Computed values

When intermetallic LiCaRuGa$_3$ (R3m) (+1.5% biaxial strain in the (0001) plane, other dimensions held) is calculated with PBEsol (remark: without LO-TO splitting), the top optical phonon is 346 cm⁻¹. When intermetallic VZn$_3$ (Cmcm) is calculated with SevenNet-0 (machine-learned potential) (remark: without LO-TO splitting), the top optical phonon is 204 cm⁻¹. When the zirconium gallium silicide Zr$_6$GaSi (P-6m2) is calculated with PBEsol (remark: without LO-TO splitting), the top optical phonon is 241 cm⁻¹. We ran PBEsol on the calcium aluminum fluoride Ca$_2$AlF$_8$ (C2/m) (+3% shear strain between [100] and [010]) (remark: without LO-TO splitting) and found that its top optical phonon is 604 cm⁻¹. We ran PBEsol on gallium(III) oxide (Pnnm) (remark: without LO-TO splitting) and found that its top optical phonon is 1036 cm⁻¹. Experimentally, Ga2O3 (C2/m) has a highest zone-centre phonon of 767 cm⁻¹ (at room temperature, by Raman scattering, on a single crystal). We ran r²SCAN on TlGa3Al2Sb6 (P3m1) (remark: without LO-TO splitting) and found that its top optical phonon is 322 cm⁻¹. We ran HISS on Ta2W2Cu (I4/mmm) (remark: without LO-TO splitting) and found that its top optical phonon is 222 cm⁻¹. When alpha-As2Te3 (C2/m) (-1.5% uniaxial strain along [001]) is calculated with rVV10 (remark: without LO-TO splitting), the top optical phonon is 181 cm⁻¹. In the lab, unstrained As2Te3 (alpha, monoclinic, C2/m) shows a highest zone-centre phonon of 200 cm⁻¹ (powder, 300 K, Raman spectroscopy).